CrB-type CaSi; r2SCAN; E$_{form}$ -0.61 eV/atom; vs expt.: formation enthalpy -99.21 kJ/mol (powder, 298 K, Knudsen effusion mass spectrometry and microbalance)
Nd$_{3}$MgIn$_{2}$ [P$\bar{3}$m1, no. 164]; r2SCAN; average volume per atom 29.1 A^3/atom
GdCoSi(001) [P4/nmm, no. 129]; RPBE; ΔE_O (RPBE) -1.52 eV; ΔE_C (RPBE) 2.43 eV; RPBE adsorption energy of C relative to that of O 3.949 eV
ordered AlSb$_{0.5}$P$_{0.5}$ [P$\bar{4}$m2, no. 115]; r2SCAN+rVV10; average volume per atom 24.5 A^3/atom
NaGdGa4 [P-6m2], (0001) surface; r2SCAN; surface energy per unit area 0.67 J m⁻²
Sc$_{2}$MgC(0001) [R$\bar{3}$m, no. 166]; r2SCAN; surface energy per unit area 0.99 J m⁻²
perovskite YbVO$_{3}$; r2SCAN; bulk modulus B$_{0}$ 198 GPa
Ca$_{3}$Bi$_{2}$Te$_{6}$ [R$\bar{3}$m, no. 166]; r2SCAN+rVV10; magnetic moment 0.00 μB/atom
Co3O4 [Fd-3m]; r2SCAN+rVV10; average volume per atom 9.2 A^3/atom; vs expt.: volume 9.43 Å³/atom (301 K, diffraction)
PbZrO$_{4}$ [P2/c, no. 13]; HSE06 with spin-orbit coupling; calculated E$_{g}$ 3.36 eV
Sr$_{2}$BeO$_{3}$ [C2/c, no. 15]; r2SCAN+rVV10; magnetic moment 0.00 μB/atom
Ca(N$_{3}$)$_{2}$ [Fddd, no. 70]; HSE06; calculated E$_{g}$ 4.80 eV
HfTiAs(112) [I4/mmm, no. 139]; the study of adsorption in HSE06+D4 (starting from r2SCAN's structures); ΔE_H* (HSE06+D4) -1.59 eV; ΔE_N* (HSE06+D4) -2.91 eV; E$_{ads}$(H) − E$_{ads}$(N) (HSE06+D4) 1.32 eV
FeZn$_{15}$Sn$_{16}$Sb$_{16}$As$_{16}$ [P1, no. 1], element: Fe; r2SCAN+rVV10; range of ⁵⁷Fe Mössbauer isomer shifts across sites 0.00 mm/s; ⁵⁷Fe quadrupole splitting 1.99 mm/s
G-phase Ti$_{6}$Co$_{7}$Al$_{16}$; r2SCAN; average volume per atom 13.8 A^3/atom
HoMgNi [Cmcm]; r2SCAN; bulk modulus B$_{0}$ 61 GPa
BiSc$_{15}$Mo$_{8}$O$_{48}$ [Fmm2, no. 42]; HSEsol; E$_{form}$ -2.88 eV/atom
Sn2O3 [R-3]; HSE06; calculated minimum direct band gap 3.51 eV
ordered Sb$_{2}$Te$_{1.5}$Se$_{1.5}$ [R3m, no. 160]; r2SCAN+rVV10; bulk modulus B$_{0}$ 33 GPa
Ba$_{3}$Rh$_{2}$Zn$_{7}$ [I4/mmm, no. 139]; r2SCAN; average volume per atom 26.3 A^3/atom
Ca3AlAs3 [Pnma]; the study of doping limits (r2SCAN, against HSE06's band edges); n-type dopability limit below the conduction-band minimum (CBM) -0.21 eV; Fermi-level limit for hole doping, measured upward from the top of the valence band -0.14 eV
W$_{5}$N$_{6}$ [P6$_{3}$/mcm, no. 193], O in an interstitial position (O$_{i}$); r2SCAN; binding energy E$_{b}$ of one inserted O atom -1.48 eV; volume occupied by a single inserted O atom 9.4 Å3; M$_{tot}$(host cell + one O atom) − M$_{tot}$(host cell) 0.00 μ_B
Sc$_{3}$Sn$_{7}$ [Cmmm, no. 65]; r2SCAN; magnetic moment 0.00 μB/atom
SrErAgSe$_{3}$ [Cmcm, no. 63]; r2SCAN+rVV10; E$_{form}$ -1.75 eV/atom
Ca$_{2}$ZrN$_{2}$ [P$\bar{3}$m1, no. 164]; r2SCAN+rVV10; magnetic moment 0.00 μB/atom
Zr2CoP [P21/m], (111) surface; r2SCAN; surface energy per unit area 1.68 J m⁻²
NdNi6Ge4 [P-6m2]; r2SCAN; bulk modulus B$_{0}$ 160 GPa
SrCa11(O2)6F12 [P1]; r2SCAN; average volume per atom 13.3 A^3/atom
GdYCu$_{4}$ [Imm2, no. 44]; r2SCAN; volumetric mass density 7.79 g/cm3; energy above the convex hull of competing phases 0 meV per atom; E$_{coh}$ 4.18 eV/atom; DOS at E$_{F}$ 0.60 per eV per atom
MoAl [P4/nmm]; r2SCAN; rigidity modulus 111 GPa; Young's modulus 276 GPa
Fe$_{3}$GaGe$_{2}$ [P6/mmm, no. 191]; r2SCAN; rigidity modulus 78 GPa; Young's modulus 194 GPa
La$_{2}$Pt$_{3}$Si [Pmc2$_{1}$, no. 26]; r2SCAN; bulk modulus B$_{0}$ 103 GPa